First-principles data

rVV10 predicts that C₁₀H₆F₆N₂O₂ (P1̄) (at 2 GPa) has a volume per atom of 9.0 A^3/atom. Experiment gives C10H6F6N2O2 (P-1) at ambient pressure a volume of 10.64 Å³/atom (294 K, diffraction).
HSE06+D3 predicts that the gold chloride AuCl₃ (P2₁/c) (at 1.5 GPa) has a calculated direct band gap of 2.551 eV.
DFT-PBEsol gives VNi₂Al intermetallic (P4/mmm) (-2% biaxial strain in the (001) plane) (remark: without LO-TO splitting) a highest phonon wavenumber at q = 0 (without LO–TO splitting) of 338 cm⁻¹.
DFT (r2SCAN) gives the iron cobalt nickel boride FeCoNi₆B₄ (Amm2) (at 4 GPa) a calculated band-gap energy of 0.00 eV.
rSCAN gives the barium gallium hafnium oxide BaGa₂HfO₆ (R3̄) a hole conductivity effective mass (directional harmonic mean) of 1.801 m₀.
SevenNet-0 (machine-learned potential) predicts that TaNb5Mo6 (Immm) (remark: without LO-TO splitting) has a highest phonon wavenumber at q = 0 (without LO–TO splitting) of 211 cm⁻¹.
PET-OMat-S (machine-learned potential) gives Pd2PtNi5 (Cmmm) a ΔEf of 0.00 eV per atom.
HSE06+BSE gives SO₂ (Aea2) (at 3 GPa) a binding energy of the lowest Q = 0 exciton of 3.083 eV and an energy of the first bright exciton of 1.796 eV.
DFT (r2SCAN) predicts that the calcium manganese oxide Ca₅Mn₅O₁₃ (P4/m) (remark: not the ground state) has a volume per atom of 11.3 A^3/atom.
r2SCAN+rVV10+SOC gives Sn₄H₈N₂S₂ (C2/c) an effective mass of electrons of 0.66 m₀.
WC predicts that La2PdAl (P4/mmm) (remark: doubtful: it includes the strain energy of another functional's geometry) has a ΔEf of -0.44 eV per atom.
MACE-MPA-0 (machine-learned potential) gives NiCo₂Sn₂ intermetallic (Pmma) a ΔEf of -0.10 eV per atom.
SevenNet-l3i5 (machine-learned potential) gives the bismuth nickel oxide BiNiO₃ (Pm3̄m) a Debye characteristic temperature from elastic data of 409.5 K.
DFT-PBEsol predicts that VRu2MoN4 (P-3m1) has a DOS within ~0.2 eV of EF of 0.798 states/eV per atom.
DFT (r2SCAN) gives Cd₆S₅Te (R3) a volume per atom of 26.9 A^3/atom.
DFT (LDA) predicts that double perovskite Sr₂CoNbO₆ (Fm3̄m) (remark: doubtful) has an effective mass of electrons of 0.45 m₀.
hybrid DFT (HSE06) gives the zirconium cobalt selenide Zr₄CoSe₈ (C2/m) a calculated band-gap energy of 0.00 eV.
DFT-PBEsol gives HfSiO₄ (Cmmm) a volume per atom of 10.2 A^3/atom. Measurements on HfSiO4 (I41/amd) find a volume of 10.73 Å³/atom (diffraction).
r2SCAN-L gives the manganese tungsten phosphide MnWP₂ (P6₃/mmc) a DOS within ~0.2 eV of EF of 0.497 states/eV per atom and a largest single-site spin moment (m_max) of 2.252 Bohr magnetons.
hybrid DFT (HSE06) gives ScIn2BN4 (R3m) a volume per atom of 12.9 A^3/atom.
DFT (r2SCAN) predicts that ordered Au₂Te₀.₅Se₂.₅ (I4/m) (on the lattice of Ag4TeSe5) has a DOS within ~0.2 eV of EF of 0.442 states/eV per atom.
PET-MAD-S 1.6 (machine-learned potential) predicts that the barium calcium antimonide BaCaSb (P4/nmm) has an isotropic shear modulus μ (Hill approximation) of 18.86 GPa, a VRH Young's modulus of 47.00 GPa, a stiffness matrix element C11 of 51.48 GPa, a stiffness matrix element C12 of 17.48 GPa, a stiffness matrix element C13 of 19.77 GPa and a stiffness matrix element C33 of 61.70 GPa.
DFT (LDA) predicts that the sodium silver yttrium chloride NaAg₂YCl₆ (R3) has a calculated direct band gap of 2.692 eV.
EV93 gives the cadmium nitride Cd₃N₂ (C2/m) a DOS within ~0.4 eV of EF of 0.089 states/eV per atom.